Calculated properties

Formula  Space group  System  Theory  Remark  Result  experimental value
TiWRu2  P4/mmm, no. 123  -  MS2  -  volume 14.3 Å³/atom  -
LaAu3SiAl  P2/m  -4.5% uniaxial strain along [100]  PET-MAD-S 1.6 (machine-learned potential)  -  strain energy 14.42 meV/atom; axial stress under uniaxial loading (tensile positive) -5.419 GPa  -
HfZrCrN3  P3m1, no. 156  -  PBE  -  D(E) averaged from about 0.4 eV below to about 0.4 eV above EF 0.303 states/eV per atom; largest on-site spin moment 1.850 Bohr magnetons  -
Ge3Si3N8  R3  -1.6% biaxial strain in the (10-10) plane  PBEsol  -  avg. in-plane stress (+ = tension) -7.298 GPa  -
Na2TaNbO6  Fm-3m, no. 225  under an applied pressure of 12 GPa  rSCAN  -  volume 11.8 Å³/atom  -
ordered Sc0.5In0.5N  R-3m, no. 166  under an applied pressure of 2 GPa  HSE06  -  theoretical band gap 3.13 eV  -
beta-MgCl2  -  +1.5% biaxial (0001) strain at constant perpendicular cell length  PBEsol+D3(BJ)  without LO-TO splitting  top zone-centre optical mode 362 cm⁻¹  -
LaNiIn2  Cmmm, no. 65  +1.5% [001]/[100] shear strain  PET-OMat-S (machine-learned potential)  -  strain energy 0.464 meV/atom; shear stress 0.398 GPa  -
MgCo3O4  Cm, no. 8  -  rigid-ion Morse (force field)  -  B0 117 GPa  -
Sn2Ge3SiN8  C2/m, no. 12  -  MACE-MPA-0 (machine-learned potential)  -  formation energy -0.04 eV atom⁻¹  -
ordered In0.75Ga0.25Te  -  nanosheet, ε_biax = +3% in plane  LDA  -  ionization energy 5.51 eV  -
RbAu  Pm-3m, no. 221  ε_biax = -3% in the (001) plane  PBEsol  -  volume 31.7 Å³/atom  unstrained RbAu (Pm-3m): volume = 34.41 Å³/atom (293 K, diffraction)